Calculations on Ti2Pt2NiCuZn2 in P-4m2, #115 with hybrid DFT (HSE06) yield a near-Fermi-level density of states (DOS, window half-width ≈ 0.2 eV) of 0.560 states/eV per atom.

With BLYP, we obtain for HfTi2N in Cmmm, #65 a near-Fermi-level density of states (DOS, window half-width ≈ 0.2 eV) of 0.465 states/eV per atom and an average vF of 3.436 10⁵ m/s.

Calculations on Nb4W3Mo2 in P-3m1, #164 with HISS yield a near-Fermi-level density of states (DOS, window half-width ≈ 0.2 eV) of 0.478 states/eV per atom.

Calculations on YScCu2Ge2 in P3m1, #156 (with the lattice vectors of YScAu2Ge2) with BEEF-vdW yield a near-Fermi-level density of states (DOS, window half-width ≈ 0.2 eV) of 0.207 states/eV per atom.

With mBEEF, we obtain for VNb4N5 in P-6m2, #187 a near-Fermi-level density of states (DOS, window half-width ≈ 0.2 eV) of 0.118 states/eV per atom.

Calculations on tetragonal LaC2 in I4/mmm, #139 with DFT (r2SCAN) yield a near-Fermi-level density of states (DOS, window half-width ≈ 0.2 eV) of 0.325 states/eV per atom and an average vF of 7.490 10⁵ m/s.

Calculations on LaCuAu2 in I4/mmm with DFT (r2SCAN) yield a near-Fermi-level density of states (DOS, window half-width ≈ 0.2 eV) of 0.393 states/eV per atom and an average vF of 6.798 10⁵ m/s.

With hybrid DFT (HSE06), we obtain for Mg4RhAg in P4/mmm, #123 (under 1.5 GPa pressure) a near-Fermi-level density of states (DOS, window half-width ≈ 0.2 eV) of 0.224 states/eV per atom.

Calculations on Ca2Zn2Al in Immm, #71 with DFT (r2SCAN) yield a near-Fermi-level density of states (DOS, window half-width ≈ 0.2 eV) of 0.418 states/eV per atom.

With optB86b-vdW, we obtain for CaScCu2Pb2 in P-3m1, #164 a near-Fermi-level density of states (DOS, window half-width ≈ 0.2 eV) of 0.471 states/eV per atom.

With DFT (r2SCAN), we obtain for PtGe2 in Pnnm, #58 ([001] axis strained uniaxially by +1.2%) a near-Fermi-level density of states (DOS, window half-width ≈ 0.2 eV) of 0.377 states/eV per atom, an energy relative to the unstrained structure of 0.720 meV/atom and a longitudinal stress in uniaxial tension (+) or compression (−) of 0.722 GPa.

With DFT (LDA), we obtain for WCu2 in P6/mmm, #191 (with the lattice vectors of TiCu2) a near-Fermi-level density of states (DOS, window half-width ≈ 0.2 eV) of 0.814 states/eV per atom.

With r2SCAN+SOC, we obtain for ordered Hf0.5Zr0.5S1.5Te0.5 in Cm, #8 (-0.75% biaxial strain parallel to (100)) a near-Fermi-level density of states (DOS, window half-width ≈ 0.2 eV) of 0.071 states/eV per atom.

Calculations on TiZn2 in P-62m, #189 with hybrid DFT (HSE06) (remark: doubtful: the average over energy may be far from the value at the Fermi level itself, and can even change the other way) yield a near-Fermi-level density of states (DOS, window half-width ≈ 0.2 eV) of 0.208 states/eV per atom.

With r2SCAN+rVV10, we obtain for Zr2VFe3 in R-3m (at 4 GPa) (remark: doubtful) a near-Fermi-level density of states (DOS, window half-width ≈ 0.2 eV) of 0.741 states/eV per atom, a degree of spin polarisation around EF of 25.36 % and a maximum atom-resolved spin moment of 2.270 μB.

With DFT (PBEsol), we obtain for Ir4Cd4AlB in C2/m a near-Fermi-level density of states (DOS, window half-width ≈ 0.2 eV) of 0.395 states/eV per atom, a VRH shear modulus G of 56.93 GPa, a Young's modulus (Voigt–Reuss–Hill average) of 152.8 GPa, a Poisson's ratio (Voigt–Reuss–Hill average) of 0.342, a polycrystalline P-wave velocity of 4.296 km/s and a shear sound speed (polycrystalline) of 2.106 km/s.

With DFT (PBEsol), we obtain for ordered Hf0.5Zr0.5B2 in Immm, #71 (with the lattice vectors of HfTaB4) a near-Fermi-level density of states (DOS, window half-width ≈ 0.2 eV) of 0.101 states/eV per atom, a polarization-averaged intraband plasma energy of 4.675 eV and a direction-averaged ρλ of 21.80 10⁻¹⁶ Ω m².

With DFT (PBEsol), we obtain for Y2CuZnBi2O2 in P-4m2, #115 a near-Fermi-level density of states (DOS, window half-width ≈ 0.2 eV) of 0.143 states/eV per atom.

With BEEF-vdW, we obtain for W2TiC2Si in Cm, #8 a near-Fermi-level density of states (DOS, window half-width ≈ 0.2 eV) of 0.323 states/eV per atom.

With vdW-DF2, we obtain for TaWTiC3 in R3, #146 a near-Fermi-level density of states (DOS, window half-width ≈ 0.2 eV) of 0.967 states/eV per atom.

With DFT (PBEsol), we obtain for NbTiVSi6 in Fmm2, #42 a near-Fermi-level density of states (DOS, window half-width ≈ 0.2 eV) of 0.467 states/eV per atom, a VRH shear modulus G of 110.6 GPa, a Young's modulus (Voigt–Reuss–Hill average) of 272.6 GPa, a Poisson's ratio (Voigt–Reuss–Hill average) of 0.233, a polycrystalline P-wave velocity of 8.082 km/s and a shear sound speed (polycrystalline) of 4.772 km/s.

With hybrid DFT (HSE06), we obtain for CaCu4P2 in R-3m, #166 (+1% biaxial strain parallel to (0001)) a near-Fermi-level density of states (DOS, window half-width ≈ 0.2 eV) of 0.091 states/eV per atom, an energy relative to the unstrained structure of 2.238 meV/atom and a mean in-plane stress σ∥ (positive = tensile) of 2.295 GPa.

With TPSS, we obtain for WNi3In2 in P4/mmm, #123 (with the lattice vectors of WNi3Mg2) a near-Fermi-level density of states (DOS, window half-width ≈ 0.2 eV) of 0.654 states/eV per atom.

Calculations on La2AuCu in Fm-3m, #225 with hybrid DFT (HSE06) yield a near-Fermi-level density of states (DOS, window half-width ≈ 0.2 eV) of 0.669 states/eV per atom, an average vF of 4.167 10⁵ m/s, a VRH shear modulus G of 21.91 GPa, a Young's modulus (Voigt–Reuss–Hill average) of 58.64 GPa, a second-order elastic constant C11 of 89.47 GPa and a second-order elastic constant C12 of 45.81 GPa.

Calculations on Ta3Be2 in P4/mbm, #127 (with the lattice vectors of Ta3B2) with DFT (r2SCAN) yield a near-Fermi-level density of states (DOS, window half-width ≈ 0.2 eV) of 0.743 states/eV per atom.

In the lab, MnPd2In (Fm-3m) at ambient pressure shows an ordered moment of 4.3 μB (powder, for Mn, neutron diffraction). Calculations on Heusler MnPd2In (under 5 GPa pressure) with TPSS yield a near-Fermi-level density of states (DOS, window half-width ≈ 0.2 eV) of 0.461 states/eV per atom, an average vF of 7.183 10⁵ m/s, a degree of spin polarisation around EF of -21.99 % and a maximum atom-resolved spin moment of 3.869 μB.

With DFT (r2SCAN), we obtain for ScAg2Si2 in I4/mmm, #139 a near-Fermi-level density of states (DOS, window half-width ≈ 0.2 eV) of 0.250 states/eV per atom.

When FeAl (Pm-3m) is measured, the ordered moment is 0 μB (for Fe). With SCAN, we obtain for FeAl in Pm-3m, #221 a near-Fermi-level density of states (DOS, window half-width ≈ 0.2 eV) of 1.043 states/eV per atom, an average vF of 3.250 10⁵ m/s, a degree of spin polarisation around EF of -79.47 % and a maximum atom-resolved spin moment of 0.770 μB.

Calculations on rock-salt InP (+0.5% biaxial strain parallel to (110)) with DFT (PBEsol) yield a near-Fermi-level density of states (DOS, window half-width ≈ 0.2 eV) of 0.534 states/eV per atom, an average vF of 7.450 10⁵ m/s, an energy relative to the unstrained structure of 0.528 meV/atom and a mean in-plane stress σ∥ (positive = tensile) of 0.791 GPa.

Calculations on MgPt2Sn in I4/mmm, #139 with DFT (r2SCAN) yield a near-Fermi-level density of states (DOS, window half-width ≈ 0.2 eV) of 0.348 states/eV per atom and an average vF of 9.920 10⁵ m/s.

With DFT (PBEsol), we obtain for MnCo2Pd in P4mm a near-Fermi-level density of states (DOS, window half-width ≈ 0.2 eV) of 0.780 states/eV per atom, an average vF of 2.955 10⁵ m/s, a degree of spin polarisation around EF of -33.13 % and a maximum atom-resolved spin moment of 3.407 μB.

Experiment gives unstrained ScCo2Sn (Fm-3m) an ordered moment of 0.55 μB (for Co, magnetization at 5 K). Calculations on Heusler ScCo2Sn (+3% biaxial strain parallel to (001)) with r2SCAN+rVV10 yield a near-Fermi-level density of states (DOS, window half-width ≈ 0.2 eV) of 0.583 states/eV per atom, an average vF of 3.400 10⁵ m/s, a degree of spin polarisation around EF of -6.18 %, a maximum atom-resolved spin moment of 0.958 μB, an energy relative to the unstrained structure of 20.47 meV/atom and a mean in-plane stress σ∥ (positive = tensile) of 7.046 GPa.